When CoRuTe4 [P21/c] (no spin) is calculated with DFT-r2SCAN, the volume is 21.6 Å³/atom.

When cubic lutetium oxide is calculated with DFT-r2SCAN, the volume is 13.9 Å³/atom. When it is measured, the volume is 14.04 Å³/atom (diffraction).

When NiZnF₆ [R3̄] is calculated with HSEsol, the volume is 11.0 Å³/atom.

We ran r2SCAN+rVV10 on Al₁₀Mg₄LiNaTe₂₀ [I4̄] and found that its volume is 32.2 Å³/atom.

When BaMg₃GeBiI [P3̄m1] is calculated with r2SCAN+rVV10, the volume is 31.5 Å³/atom.

When ZnHfN2 [R-3m] is calculated with DFT-r2SCAN, the volume is 13.8 Å³/atom.

We ran r2SCAN+rVV10 on TcHg₁₁Te₄S₈ [P1] and found that its volume is 28.1 Å³/atom.

We ran r2SCAN+rVV10 on TiSn5O12 [P2/c] and found that its volume is 11.5 Å³/atom.

When Mg [Pm-3n] is calculated with r2SCAN+rVV10, the volume is 22.7 Å³/atom. When Mg (P63/mmc) is measured, the volume is 23.24 Å³/atom (diffraction).

We ran DFT-r2SCAN on SnTi₃Pb₂SrBa₅O₁₈ [Cm] and found that its volume is 13.9 Å³/atom.

When La2Cu2Ge3 [Cmcm] is calculated with DFT-r2SCAN, the volume is 20.5 Å³/atom.

We ran DFT-HSE06 on Ca5Sb4O15 [P-3c1] and found that its volume is 12.3 Å³/atom.

We ran DFT-r2SCAN on Zr₂Hf₄Tl₃N₄ [P6₃/mmc] and found that its volume is 16.2 Å³/atom.

We ran r2SCAN+U on Fe₂Sr₃O₆ [Cc] and found that its volume is 14.7 Å³/atom.

When CaTe₂O₅ [P4₂/nbc] is calculated with DFT-r2SCAN, the volume is 17.4 Å³/atom. Experimentally, CaTe2O5 (P21/c) has a volume of 16.87 Å³/atom (293 K, diffraction).

We ran DFT-r2SCAN on Sn₃Sc₄O₁₂ [P1̄] and found that its volume is 11.6 Å³/atom.

We ran DFT-r2SCAN on Au₂Cd₂O₇ [Imma] and found that its volume is 12.1 Å³/atom.

We ran r2SCAN+rVV10 on Cd₃MgY₂As₂Se₄ [Pm] and found that its volume is 27.1 Å³/atom.

We ran DFT-r2SCAN on α-PbO2-type titanium dioxide and found that its volume is 10.2 Å³/atom. In the lab, TiO2 (P42/mnm) shows a volume of 10.41 Å³/atom (diffraction).

When Rb12Na5MoBi6 [P-62m] is calculated with r2SCAN+rVV10, the volume is 41.7 Å³/atom.

We ran DFT-r2SCAN on La4Pd3O8 [I4/mmm] and found that its volume is 14.7 Å³/atom.

We ran DFT-r2SCAN on MoTaHf₂C₄ [P6₃/mmc] and found that its volume is 11.5 Å³/atom.

When TiVO₄F·H₂O [P1] is calculated with r2SCAN+D4, the volume is 10.2 Å³/atom.

We ran DFT-r2SCAN on Au₃CuLu₃CaSi₄ [P6₃/mmc] and found that its volume is 19.5 Å³/atom.